PET-OMat-S (machine-learned potential) gives ω-elemental iron (remark: without LO-TO splitting) a highest Γ-point phonon frequency of 293 cm⁻¹.

rVV10 gives Sb4Se3 (R-3m) (remark: without LO-TO splitting) a highest Γ-point phonon frequency of 181 cm⁻¹.

DFT-PBEsol gives Cu2ZnSiSe2Te2 (C2, no. 5) an effective mass of electrons of 0.06 mₑ.

r²SCAN+rVV10 gives LaNiCuGa (R3m) (+1.5% uniaxial strain along [1-100]) a near-Fermi-level density of states (DOS, window half-width ≈ 0.2 eV) of 0.664 states/eV per atom, an average Fermi velocity of 4.091 10⁵ m/s, an E_strained − E_unstrained of 1.489 meV per atom and a uniaxial normal stress (compression negative) of 1.690 GPa.

DFT-PBEsol gives MnFe2Ga3 (Cmmm) an enthalpy of formation of -0.14 eV per atom.

rVV10 predicts that the niobium vanadium oxide NbV3O10 (Pm, no. 6) has a reciprocal of the direction-averaged inverse hole effective mass of 2.693 mₑ and a max. Γ phonon freq. (computed cell) of 1040 cm⁻¹.

DFT-PBEsol predicts that dinickel orthosilicate spinel ((110) in-plane biaxial strain of -0.8%) has a magnetic moment per atom of 0.57 μB per atom.

DFT-PBEsol gives Sn2SiGe2 (R3m, no. 160) a volume of 26.7 Å³ per atom.

PET-MAD-S 1.6 (machine-learned potential) predicts that SrMgZn5 (I-4m2) has a G_Hill of 28.12 GPa, a Young's modulus E in the Hill approximation of 71.93 GPa, a c11 of 112.0 GPa, a c12 of 33.12 GPa, a c13 of 22.10 GPa and a c33 of 109.9 GPa.

rVV10 predicts that PtS6F2 (C2/m) (on the lattice of NiS6F2) has a minimum optical phonon frequency ω_min at the Γ point (imaginary modes negative) of 58.30 cm⁻¹.

DFT-HSE06 gives CdVPd2 (P4/mmm) a calculated energy band gap of 0.00 eV.

PET-OMat-S (machine-learned potential) gives the cesium lithium indium chloride Cs2LiInCl6 (P-3m1, no. 164) (+1.5% strain applied along the [1-100] axis) a minimum optical phonon frequency ω_min at the Γ point (imaginary modes negative) of 26.65 cm⁻¹.

HLE17 predicts that TeSePtS6 (Cm, no. 8) has a calculated energy band gap of 0.68 eV.

r²SCAN+D3(BJ) predicts that VS2 (vanadium(IV) sulfide) (R3m, no. 160) (ε = -3.6% along [1-100], all other strain components zero) (remark: without LO-TO splitting) has a highest Γ-point phonon frequency of 457 cm⁻¹. As measured, unstrained VS2 (P-3m1) has a highest zone-centre phonon of 390 cm⁻¹ (powder, 5 K, far-infrared absorption in a CsI pellet).

SevenNet-l3i5+D3(BJ) (machine-learned potential) gives the rubidium magnesium silver telluride RbMgAgTe2 (I-4m2, no. 119) a volume of 30.7 Å³ per atom.

DFT-r2SCAN gives BaMg2N2 (P-3m1) (at 3 GPa) a minimum optical phonon frequency ω_min at the Γ point (imaginary modes negative) of 85.70 cm⁻¹, a mean phonon thermal conductivity κ_ph at a temperature of 300 K of 7.527 W/mK, a phonon thermal conductivity perpendicular to the c-axis at 300 K of 8.840 W/mK, a lattice thermal conductivity κ_L along c at 300 K of 4.899 W/mK and an average lattice thermal conductivity of the isotopically pure crystal at 300 K of 7.648 W/mK.

LMBJ gives Al4AsBi3 (Pmm2, no. 25) a reciprocal of the direction-averaged inverse hole effective mass of 0.305 mₑ.

DFT-PBEsol predicts that the hafnium iron nickel silicide HfFeNiSi2 (I-4m2, no. 119) (-0.8% strain applied along the [001] axis) has a near-Fermi-level density of states (DOS, window half-width ≈ 0.2 eV) of 0.591 states/eV per atom, an E_strained − E_unstrained of 0.759 meV per atom and a uniaxial normal stress (compression negative) of -1.977 GPa.

EAM (force field) gives intermetallic CoPd7 (I4/mmm, no. 139) (remark: without LO-TO splitting) a highest Γ-point phonon frequency of 225 cm⁻¹.

vdW-DF-cx predicts that the manganese vanadium selenide MnV3Se8 (P-3m1, no. 164) (remark: doubtful: it includes the strain energy of another functional's geometry) has an enthalpy of formation of -0.62 eV per atom.

DFT (LDA) gives CoCuPt8 (Cmmm) a near-Fermi-level density of states (DOS, window half-width ≈ 0.2 eV) of 1.672 states/eV per atom, a spin polarisation near the Fermi level of -16.65 % and a largest local magnetic moment (spin contribution) of 1.762 μ_B.

r²SCAN+D3(BJ) predicts that As2Se3 (diarsenic triselenide) (P-3m1, no. 164) (under 1 GPa pressure) has a minimum optical phonon frequency ω_min at the Γ point (imaginary modes negative) of 64.80 cm⁻¹.

DFT-r2SCAN predicts that inverse Heusler Fe2CoGa has a volume of 11.7 Å³ per atom. As measured, Fe2CoGa (Fm-3m) has a volume of 11.99 Å³/atom (diffraction).

DFT-r2SCAN predicts that intermetallic TiMo5Pt2 (P-4m2, no. 115) has a volume of 15.5 Å³ per atom.